Calculated properties

1. Cr1 O6 Pu1 Rb1 in No. 4: r²SCAN net magnetic moment μ 0.00 Bohr magnetons per atom
2. B2 K3 O6 Pu1 in No. 12: r²SCAN net magnetic moment μ 0.42 Bohr magnetons per atom
3. Ag2 Cl5 Cu2 in No. 11: r2SCAN+U+rVV10 net magnetic moment μ 0.00 Bohr magnetons per atom
4. B2 Fe1 Mn1 in No. 26: r²SCAN net magnetic moment μ 1.09 Bohr magnetons per atom; vs experiment: B2 Fe1 Mn1 (alloy, Pnma): saturation moment per atom 0.6816 μB (magnetometry)
5. Ag1 Cu2 F9 K3 in No. 2: r2SCAN+U net magnetic moment μ 0.00 Bohr magnetons per atom
6. Al1 Fe7 Zn1 Zr3 in No. 160: r²SCAN net magnetic moment μ 0.00 Bohr magnetons per atom
7. Ir1 Mn1 Rh2 in No. 119: r²SCAN net magnetic moment μ 0.00 Bohr magnetons per atom
8. MnPd6Te in P4/mmm: r²SCAN net magnetic moment μ 0.00 Bohr magnetons per atom
9. Cl2 F2 Ni1 Tl2 in No. 12: r2SCAN+U+rVV10 net magnetic moment μ 0.00 Bohr magnetons per atom
10. Co1 Ge1 Sc1 in No. 189: r²SCAN net magnetic moment μ 0.13 Bohr magnetons per atom
11. Cs2 Np1 O6 Sr2 in No. 12: r2SCAN+U net magnetic moment μ 0.09 Bohr magnetons per atom
12. Br2 O1 Pu2 Se1 in No. 26: r2SCAN+rVV10 net magnetic moment μ 1.67 Bohr magnetons per atom
13. Li1 Mn1 Pa2 Se6 in No. 146: r2SCAN+rVV10 net magnetic moment μ 0.00 Bohr magnetons per atom
14. Yb4Si2O7S3 in I41/amd: r²SCAN net magnetic moment μ 0.25 Bohr magnetons per atom
15. Ca6 P2 Pt1 in No. 189: r2SCAN+rVV10 net magnetic moment μ 0.07 Bohr magnetons per atom
16. Cr1 Rb2 S6 U2 in No. 12: r2SCAN+rVV10 net magnetic moment μ 0.73 Bohr magnetons per atom
17. Ge2 Na3 Np1 Se6 in No. 12: r2SCAN+rVV10 net magnetic moment μ 0.00 Bohr magnetons per atom
18. Mg8 Mn3 O11 in No. 166: r2SCAN+U net magnetic moment μ 0.00 Bohr magnetons per atom
19. Ce1 Mg1 Pd1 in No. 189: r²SCAN net magnetic moment μ 0.42 Bohr magnetons per atom
20. Sr3TiTa2O9 in C2/m: r2SCAN+U net magnetic moment μ 0.00 Bohr magnetons per atom
21. B1 Sc6 Te5 in No. 12: r²SCAN net magnetic moment μ 0.00 Bohr magnetons per atom
22. Mn1 Ni2 V1 in No. 123: r²SCAN net magnetic moment μ 0.46 Bohr magnetons per atom
23. Ag1 Pd5 in No. 59: r²SCAN net magnetic moment μ 0.25 Bohr magnetons per atom
24. FeNi3Cu4 in C2/m: r²SCAN net magnetic moment μ 0.00 Bohr magnetons per atom